crystal  symmetry  system  method  bulk modulus [GPa]  experiment
Ge (germanium)  I4̄3m  -  r2SCAN+rVV10  66  Ge (4-coordinated, Fd-3m): bulk modulus = 75 GPa
Ga₂Zn₃N₄  P6₃/mmc  -  r²SCAN  168  -
NiCr₂O₄ (nickel chromite)  I4₁/amd  -  r2SCAN+U  195  bulk modulus = 183 GPa (powder, 300 K, synchrotron XRD in helium-loaded diamond-anvil cell)
ReTi₃Sc₄N₈  R3̄m  -  r²SCAN  266  -
Al₅Y₂LaO₁₂  I4₁/acd  -  r²SCAN  181  -
TaNbC2  I41/amd  -  r²SCAN  326  -
Co₃YB₂  P6/mmm  nonmagnetic calculation  r²SCAN  221  -
TiGaTe₂  P6₃/mmc  -  r²SCAN  38  -
BiLaO₃  C2/m  -  r2SCAN+U  44  -
CuAlGeSiP4  I-4  -  r²SCAN  97  -
Bi₂Be₄Zr₃  P3̄m1  -  r2SCAN+rVV10  76  -
IrRhP  F4̄3m  -  r²SCAN  275  -
Ni₄BaO₈  R3̄m  -  r2SCAN+U  98  -
Ti₆Fe₆Zn₁₁O₃₂  R3̄m  -  r2SCAN+U  170  -
Mn2TiN3  I4/mmm  -  r²SCAN  207  -
WPt  P4/mmm  -  PBEsol  325  -